When cadmium tin arsenide (Cd6Sn5As12) (space group No. 217) is calculated with DFT-HSE06, the calculated least direct gap is 0.87 eV.
We ran DFT-HSE06 on GaN (space group P4/nmm) and found that its calculated least direct gap is 2.35 eV. Experimentally, GaN (wurtzite, P63mc) has a band gap of 3.42 eV (300 K).
We ran r2SCANh on Hf3O3N2 (space group No. 63) and found that its calculated least direct gap is 4.64 eV, its calculated band gap with spin-orbit coupling is 4.49 eV, its density is 9.13 g/cm³ and its energy above competing phases is 26 meV/atom.
We ran DFT-HSE06 on GaAlO3 (space group R3c) and found that its calculated least direct gap is 5.97 eV and its calculated band gap with spin-orbit coupling is 5.88 eV. Experiment gives GaAlO3 (alloy, R-3c) a band gap of 6.45 eV (film, XPS energy-loss onset).
We ran r2SCAN+rVV10 on zincblende MgSe and found that its calculated least direct gap is 3.30 eV. Measurements on it find a band gap of 4.0 eV (zincblende).
We ran HSE06+D3 on potassium titanium niobium oxide (KTiNbO5) (space group No. 62) and found that its calculated least direct gap is 4.71 eV and its density is 3.78 g/cm³. As measured, it has a band gap of 3.6 eV (powder).
When Cd2In6Sn2AsP9 (space group P1) is calculated with DFT-HSE06, the calculated least direct gap is 1.19 eV.
When copper silver phosphide (CuAgP4) (space group No. 4) is calculated with DFT-HSE06, the calculated least direct gap is 1.58 eV.
When HfVO4 (space group P21/c) is calculated with r2SCAN+U, the calculated least direct gap is 0.69 eV.
When SnGe4Te5 (space group R3m) is calculated with HSE06+D3, the calculated least direct gap is 0.83 eV, the density is 6.14 g/cm³ and the energy above competing phases is 11 meV/atom.
When GeSiSe4 (space group No. 82) is calculated with r2SCAN+rVV10, the calculated least direct gap is 2.18 eV.
We ran DFT-HSE06 on CdIn2SiAs4 (space group No. 121) and found that its calculated least direct gap is 0.98 eV.